Computed values

As1 Sn2 Te1 in No. 160 by r2SCAN+rVV10 => K_0 36 GPa
tungstic oxide (WO3) in No. 9 by r²SCAN => density ρ 5.70 g/cm³, formation energy ΔE_cp relative to the most competing phases 25 meV/atom, cohesive energy 6.41 eV per atom; vs experiment: WO3 (P21/c): density 7.16 g/cm³, cohesive energy 2439.8 kJ/mol (enthalpy of atomisation at 298.15 K)
4H-gold in No. 194 by r²SCAN => ΔH_f 0.00 eV per atom
LuSc7RuPd5CuAu in P4/nmm by r²SCAN => ΔH_f -0.78 eV per atom
zinc-blende InAs in F-43m by r2SCANh => calculated electronic band gap 0.53 eV; vs experiment: band gap 0.35 eV (zincblende, 300 K)
CsLiSe in P4/nmm by r2SCAN+rVV10 => average volume per atom 28.3 Å^3/atom
Ga2 La2 Ru5 in No. 166 by r²SCAN => density ρ 9.44 g/cm³, formation energy ΔE_cp relative to the most competing phases 102 meV/atom, cohesive energy 5.30 eV per atom, electronic DOS g(E_F) 0.83 per eV per atom
Al6 As1 P5 in No. 8 by r2SCAN+rVV10 => calculated electronic band gap 1.81 eV
tusionite (MnSn(BO3)2) by r2SCAN+U => average volume per atom 10.1 Å^3/atom; vs experiment: volume 10.15 Å³/atom (diffraction)
Ca5 O15 Ta4 in No. 164, (0001) face by r²SCAN => surface energy σ 1.16 J m⁻²
layered hexagonal MgMoN2 by HSE06 => calculated smallest valence-to-conduction band separation at the same k-point 2.38 eV, calculated band gap with SOC 1.26 eV
Al1 Ga2 Zr1 in No. 164, (20-21) face by r²SCAN => surface energy σ 0.76 J m⁻²
Si1 W2 in No. 70, slab: large by r²SCAN => r2SCAN E_ad(H2O) -1.07 eV, r2SCAN E_ad(NH3) -1.58 eV, r2SCAN adsorption energy difference (H2O minus NH3) 0.50 eV
Ba3 Ge3 Th2 in No. 193, (0001) face by r2SCAN+rVV10 => surface energy σ 0.69 J m⁻²
Cu2 S3 Si1 in No. 36, (100) face by the study of adsorption in HSE06 (starting from r2SCAN's structures) => hydrogen adsorption energy calculated with the HSE06 hybrid functional 1.57 eV
monoclinic lithium metatitanate by r²SCAN => modulus of elasticity in shear 80 GPa, E 196 GPa
Nb4 O11 Tl2 in No. 12 by r2SCAN+rVV10 => average volume per atom 15.4 Å^3/atom
Ce6 O12 Si1 in No. 148 by GGA-PBEsol => area-weighted mean surface energy from the Wulff construction 0.61 J m⁻², Wulff area ratio A_{hkl}/A_total for the dominant form 71 %, flatness of the equilibrium crystal shape 1, 5 nm particle formation energy -3.202 eV per atom
beta-CuSCN in R3m by a calculation of effective masses (r2SCAN on HSE06's structure, without spin-orbit coupling) => vertical energy spacing from the valence band edge to the next band below 0.00 eV
sodium bismuth disulfide (NaBiS2) in No. 227 by HSE06 with spin-orbit coupling => difference between the direct and fundamental band gaps (HSE06+SOC) 0.34 eV, HSE06 energy gap without minus with spin-orbit interaction 0.75 eV
Pt7 Sn3 in No. 12 by r²SCAN => modulus of elasticity in shear 53 GPa, E 145 GPa
C20 Ge1 N40 Zn19 in No. 1, (1-10) face by r²SCAN => surface energy σ 0.37 J m⁻²
Be2 Cu1 Ga1 Te4 in No. 121, Li_Be by the study of a defect (r2SCAN+rVV10, against HSE06's band edges) => formation energy of the defect with the Fermi level at mid-gap, under growth conditions that favour it -0.06 eV
Cd1 Li2 S4 Sn1 in No. 12 by r2SCAN+rVV10 => ΔH_f -0.97 eV per atom